BaSrB2O5 [#125]
functional: DD-r2SCANH with spin-orbit coupling
excess of the smallest direct bandgap over the fundamental bandgap at the DD-r2SCANH level: 0.03 eV

FeZrF6 [#71]
functional: r2SCAN+U
calculated E_g^dir: 3.11 eV

VMn [Pm-3m]
functional: DFT-PBEsol
magnetic moment: 0.00 μB per atom

Heusler Co2MnSb
functional: DFT-r2SCAN
average volume per atom: 13.3 Å³ per atom

Ca2NBr [#166]
functional: DFT-r2SCAN
magnetic moment: 0.00 μB per atom

RbFe2F6 [P42/mmc]
functional: r2SCAN+U
average volume per atom: 14.7 Å³ per atom
experiment: RbFe2F6 (Pnma): volume 14.78 Å³/atom (296 K, diffraction)

ScMnAsO [P4/nmm]
functional: r2SCAN+rVV10
largest site-resolved magnetic moment: 3.81 μ_B
magnetization: 0.00 T
abs((N_↑ − N_↓)/(N_↑ + N_↓)) at E_F: 0.0 %
energy of the lowest non-ferromagnetic order relative to the ferromagnetic state: -475.4 meV per magnetic atom

Ca4Mn4Si3C [#99]
functional: DFT-r2SCAN
magnetic moment: 0.00 μB per atom